Calculated properties

Q: What does DFT-PBEsol give for MgTlO₆I [P312] (at 8 GPa)?
A: The lowest ω_opt(Γ) (< 0 if imaginary) is 79.40 cm⁻¹.

Task: estimate the rVV10 result for As₃P [P1̄] (remark: doubtful: the gap is so narrow that the bands may be crossed or inverted).
Answer: computed minimum direct band gap 0.026 eV

Q: What does PET-OMAD-S (machine-learned potential) give for wolframite-type scandium niobate?
A: The bulk modulus K is 166 GPa.

Q: What does DFT-r2SCAN give for ordered CaZr₀.₅Ti₀.₅O₃ [C2/m]?
A: The E_f is -3.49 eV/atom.

Q: What does DFT-r2SCAN give for Mg5CdO6 [Amm2]?
A: The lowest ω_opt(Γ) (< 0 if imaginary) is 50.62 cm⁻¹, the orientation-averaged phonon thermal conductivity at 300 K is 12.65 W m⁻¹ K⁻¹ and the orientation-averaged phonon thermal conductivity at 300 K for isotopically pure material is 12.91 W m⁻¹ K⁻¹.

Q: What does HSE12s give for TaNbCo₃Cu [R3m]?
A: The D(E) averaged from about 0.2 eV below to about 0.2 eV above E_F is 0.444 states/eV per atom.

Q: What does DFT-HSE06 give for ScPdGa [P6̄m2]?
A: The V/N is 17.5 Å^3/atom.

Q: What does DFT-r2SCAN give for Zr₃N [P6₃22]?
A: The volumetric mass density is 6.522 g/cc, the avg. NN distance r_NN is 2.267 angstrom, the lattice parameter along the a axis is 5.665 angstrom, the c-axis length is 5.270 angstrom and the ⟨d⟩ from the Zr site to its 2 NNs is 2.267 angstrom.

Q: What does DFT-HSE06 give for Ca₂CrSbO₆ [C2/m]?
A: The magnetic moment per atom is 0.30 μB per atom.
Experimentally, Ca2CrSbO6 (P21/c) has a saturation moment per atom of 0.235 μB (polycrystal, 2 K, magnetization).

Q: What does r2SCAN+D3(BJ) give for AuPSe₂ [Pm]?
A: The highest Γ-point phonon frequency of the simulation cell is 464.3 cm⁻¹.

Q: What does PET-OMAD-S (machine-learned potential) give for TiTa₂Ru₃ [P4/mmm]?
A: The V/N is 15.0 Å^3/atom.

Q: What does PET-OMat-S (machine-learned potential) give for PrNi2SiGe [Cmcm] (remark: not the ground state)?
A: The E_f is -0.74 eV/atom.